OFR2 run on C5Mo3W2 (P-6m2) (remark: doubtful: it includes the strain energy of another functional's geometry) finished: formation energy = -0.26 eV per atom
HSE06 hybrid DFT run on S3SeSr6Te2 (C2) (remark: doubtful) finished: electron band mass = 0.39 m₀
optB88-vdW run on Br (P21/c) finished: mean atomic volume = 31.4 Å^3/atom [experiment: Br (Cmce): volume = 32.25 Å³/atom (80 K, diffraction)]
DFT (PBEsol) run on HgZn4SeTe4 (Cm), +1.5% biaxial strain in the (001) plane, other dimensions held finished: lowest Γ-point phonon frequency excluding acoustic modes (imaginary reported as negative) = 28.21 cm^-1
DFT-LDA run on KN3 (P4/mmm) finished: lowest Γ-point phonon frequency excluding acoustic modes (imaginary reported as negative) = 102.0 cm^-1
r2SCAN+D4 run on CdSeTe3Zn3 (R3m), at 8 gigapascals finished: mean atomic volume = 25.1 Å^3/atom
DFT (PBEsol) run on Cl6InLi2Na (R3), at the lattice parameters of Li2AgInCl6 finished: total (electronic + ionic) dielectric constant = 8.2
HSE06 hybrid DFT run on NiTa2V3 (R-3m) finished: mean atomic volume = 14.2 Å^3/atom